* cadmium cyanamide (CdCN2) (No. 166), +1% biaxial (0001) strain at constant perpendicular cell length: r2SCAN meta-GGA (remark: without LO-TO splitting) highest-frequency Γ mode without LO–TO splitting 2026 1/cm
* PtRh2Ga (Cmmm): PET-MAD-S 1.6 (machine-learned potential) formation energy from the elements -0.4 eV/atom
* Ga3AlN4 (P-43m), +1.6% biaxial strain in the (001) plane: r2SCAN meta-GGA computed smallest valence-to-conduction band gap at the same k-point 2.595 eV; vs experiment: Ga3AlN4 (alloy, P63mc): band gap 3.95 eV (film, 106 nm, 300 K, spectroscopic ellipsometry)
* ScGe2InSe5 (No. 156): r²SCAN+rVV10 computed E_gap 0.0 eV
* delta-AuSn (No. 194), +2.4% biaxial (0001) strain at constant perpendicular cell length: GGA-PBEsol N(E) within ~0.2 eV of EF 0.340 states/eV per atom, average Fermi velocity 11.29 10⁵ m/s, direction-averaged in-plane stress σip (positive for tension) 4.128 GPa
* ordered Cs0.25Rb0.75I2 (No. 8): r2SCAN meta-GGA volume 54 Å3/atom
* HfZr2S6 (No. 162): rev-vdW-DF2 formation energy from the elements -1.8 eV/atom
* CsMgAs (No. 129): BEEF-vdW hole effective mass (harmonic mean over directions) 0.728 m₀, Hill shear modulus 13.53 GPa, VRH-averaged elastic modulus E 31.94 GPa, C11 53.17 GPa, C12 6.56 GPa
* ZrSnS2Te2 (No. 156), uniaxial strain ε = -0.75% along [11-20]: DFT-LDA N(E) within ~0.2 eV of EF 0.243 states/eV per atom, E_strain 0.349 meV per atom, uniaxial stress (tension positive) -0.546 GPa
* V2SiSb3 (No. 115): r2SCAN meta-GGA formation energy from the elements 0.0 eV/atom
* Na2CdSnO4 (No. 82): MACE-MPA-0 (machine-learned potential) bulk modulus B0 52 GPa
* Cd2Be4SOTe4 (No. 5): r2SCAN meta-GGA volume 22 Å3/atom
* Mn5HgS2Te4 (P3m1): r2SCAN meta-GGA (remark: not the ground state) computed E_gap 0.3 eV
* 2Ha-tantalum diselenide: rev-vdW-DF2 volume 23 Å3/atom; vs experiment: volume 21.58 Å³/atom (diffraction)
* Nb6RhNi (Pm-3): r2SCAN meta-GGA total EPC strength λ 0.510, mean free path le of conduction electrons at room temperature 2.811 nm
* Sr4Te3 (No. 166), uniaxial strain ε = +2% along [11-20]: AM05 computed E_gap 0.0 eV
* CaZn3Al (No. 107): PET-OMat-S (machine-learned potential) minimum optical phonon frequency ω_min at the Γ point (imaginary modes negative) 60.33 1/cm
* Mg2RuSn (P63/mmc): vdW-DF-cx (remark: doubtful: it includes the strain energy of another functional's geometry) formation energy from the elements -0.2 eV/atom
* KZn2AlO4 (No. 121): GGA-PBEsol formation energy from the elements -1.9 eV/atom
* TiCrRu5Ir (Amm2), at 16 GPa: HSE06 hybrid DFT N(E) within ~0.2 eV of EF 0.656 states/eV per atom
* ordered Al0.25Ga0.75Se (No. 5): r2SCAN meta-GGA volume 24 Å3/atom
* Nb5W (No. 65): r²SCAN-L N(E) within ~0.2 eV of EF 1.301 states/eV per atom
* PbZn4Se2Te3 (R3m): r²SCAN+SOC electron effective mass m* 0.79 m₀
* α-selenium dioxide: rVV10 (remark: without LO-TO splitting) highest-frequency Γ mode without LO–TO splitting 868 1/cm
* BaAu (No. 166): HSE06 hybrid DFT (remark: doubtful) N(E) within ~0.2 eV of EF 0.465 states/eV per atom, average Fermi velocity 4.808 10⁵ m/s
* NaMnSe2 (No. 119): BEEF-vdW computed E_gap 0.0 eV
* Ti2PdNiZn2In2 (No. 115), in the Zr2PdNiZn2In2 lattice: MACE-MPA-0 (machine-learned potential) minimum optical phonon frequency ω_min at the Γ point (imaginary modes negative) -34.28 1/cm
* Y2CuAl (Fm-3m): PET-OMAD-S (machine-learned potential) formation energy from the elements -0.3 eV/atom
* In2SSe2 (R-3m): DFT-LDA Hill shear modulus 20.93 GPa, VRH-averaged elastic modulus E 54.06 GPa, C11 105.2 GPa, C12 43.73 GPa, C13 24.28 GPa
* NbCo3Al2 (No. 123): HSEsol bulk modulus B0 227 GPa
* GdCo3B2 (No. 191): MACE-MPA-0 (machine-learned potential) volume 11 Å3/atom; vs experiment: volume 11.15 Å³/atom (diffraction)
* Zr8MgAl (No. 83): r2SCAN meta-GGA calculated density 5.813 g cm⁻³, mean NN distance 3.078 Å, unit-cell edge length a 7.239 Å, lattice parameter c 4.258 Å, average Mg-site bond length (12 nearest neighbors) 3.240 Å